Computed values

HfMnPd in I4mm | GGA-PBEsol (remark: not the ground state) | density of states within about 0.2 eV of the Fermi level: 0.665 states/eV per atom | mean Fermi velocity: 3.882 10⁵ m/s | spin polarisation near the Fermi level: -2.75 % | shear modulus (Hill average): 55.99 GPa | Young's modulus (Hill average): 148.9 GPa | elastic constant C11: 181.7 GPa
Sb2Ga2P3As in P3m1 | r²SCAN+D3(BJ) | density of states within about 0.2 eV of the Fermi level: 0.358 states/eV per atom
Au2PbSb in P4/mmm, on the lattice of Au2SnSb | LDA | density of states within about 0.2 eV of the Fermi level: 0.432 states/eV per atom | mean Fermi velocity: 11.40 10⁵ m/s
FeW3 in Fm-3m | GGA-PBEsol | density of states within about 0.2 eV of the Fermi level: 0.597 states/eV per atom | mean Fermi velocity: 3.166 10⁵ m/s | spin polarisation near the Fermi level: 23.61 % | largest spin moment on one atom: 1.840 μB
InB4N2As3 in R3m | rev-vdW-DF2 | density of states within about 0.2 eV of the Fermi level: 0.132 states/eV per atom
Al2Mn6O in P-3m1 | GGA-PBEsol | density of states within about 0.2 eV of the Fermi level: 1.037 states/eV per atom | spin polarisation near the Fermi level: -5.20 % | largest spin moment on one atom: 1.352 μB
ScSi2 in P6/mmm | sX-LDA | density of states within about 0.2 eV of the Fermi level: 0.510 states/eV per atom | mean Fermi velocity: 7.216 10⁵ m/s
C3Lu2Mo2 in C2/m, -0.75% biaxial strain in the (001) plane | r²SCAN | density of states within about 0.2 eV of the Fermi level: 0.294 states/eV per atom | energy relative to the unstrained cell: 2.046 meV/atom | mean in-plane stress, positive in tension: -2.808 GPa
CoPt2 in I4/mmm | WC | density of states within about 0.2 eV of the Fermi level: 0.911 states/eV per atom | mean Fermi velocity: 4.360 10⁵ m/s | spin polarisation near the Fermi level: -51.36 % | largest spin moment on one atom: 2.041 μB
In4SeS in Amm2 | r²SCAN | density of states within about 0.2 eV of the Fermi level: 0.212 states/eV per atom
Ni3ScSi2 in P6/mmm, on the lattice of YNi3Si2 | GGA-PBEsol | density of states within about 0.2 eV of the Fermi level: 0.769 states/eV per atom | largest spin moment on one atom: 0.000 μB
Co4MoTi3 in R-3m | GGA-PBEsol | density of states within about 0.2 eV of the Fermi level: 1.056 states/eV per atom | spin polarisation near the Fermi level: 5.87 % | largest spin moment on one atom: 1.183 μB
Ni2Pd3PtSi3 in Amm2, +0.75% biaxial strain in the (001) plane | r²SCAN | density of states within about 0.2 eV of the Fermi level: 0.235 states/eV per atom | energy relative to the unstrained cell: 0.953 meV/atom | mean in-plane stress, positive in tension: 1.609 GPa
V2AlC MAX phase in P63/mmc, +0.75% biaxial strain in the (10-10) plane | r²SCAN | density of states within about 0.2 eV of the Fermi level: 0.551 states/eV per atom | energy relative to the unstrained cell: 1.649 meV/atom | mean in-plane stress, positive in tension: 2.910 GPa
S4Se2TaW2 in P3m1, +0.75% biaxial strain in the (0001) plane | HSE06+D3(BJ) | density of states within about 0.2 eV of the Fermi level: 0.173 states/eV per atom
2H-S2Ta, +1.2% uniaxial strain along [1-100] | optB88-vdW | density of states within about 0.2 eV of the Fermi level: 0.825 states/eV per atom | energy relative to the unstrained cell: 1.626 meV/atom | uniaxial stress, positive in tension: 2.105 GPa
MnNi7 in Fm-3m, at 16 GPa | HSE | density of states within about 0.2 eV of the Fermi level: 0.376 states/eV per atom | spin polarisation near the Fermi level: -40.45 % | largest spin moment on one atom: 3.806 μB
InGa3NSb3 in P3m1 | r²SCAN-L | density of states within about 0.2 eV of the Fermi level: 0.222 states/eV per atom
Cd2SSeSn2Te2 in R3m, on the lattice of Sn2Pb2SSeTe2 | GGA-PBEsol | density of states within about 0.2 eV of the Fermi level: 0.114 states/eV per atom
rock-salt CSn | GGA-PBEsol | density of states within about 0.2 eV of the Fermi level: 0.424 states/eV per atom | mean Fermi velocity: 6.731 10⁵ m/s | energy relative to the R3m structure: 439.8 meV/atom
B4Mn in Immm | r²SCAN+SOC | density of states within about 0.2 eV of the Fermi level: 0.099 states/eV per atom | largest spin moment on one atom: 0.717 μB | largest orbital moment on one atom, in size: 0.008 μB
Zr4NiIrGe2Si2 in Cm | HSE | density of states within about 0.2 eV of the Fermi level: 0.373 states/eV per atom
MnTe in P6_3/mmc | PBEsol+SOC (remark: not the ground state) | density of states within about 0.2 eV of the Fermi level: 0.990 states/eV per atom | largest spin moment on one atom: 3.479 μB | largest orbital moment on one atom, in size: 0.041 μB | mean Fermi velocity: 2.777 10⁵ m/s; vs measured: ordered moment = 4.62 μB (for Mn, at 2 K, by neutron diffraction, on a single crystal)
CrFe2Si3 in Cmmm | GGA-PBEsol | density of states within about 0.2 eV of the Fermi level: 0.730 states/eV per atom | spin polarisation near the Fermi level: -2.99 % | shear modulus (Hill average): 103.3 GPa | Young's modulus (Hill average): 258.3 GPa | largest spin moment on one atom: 1.436 μB | magnetocrystalline anisotropy (positive for an easy axis): -0.037 meV/atom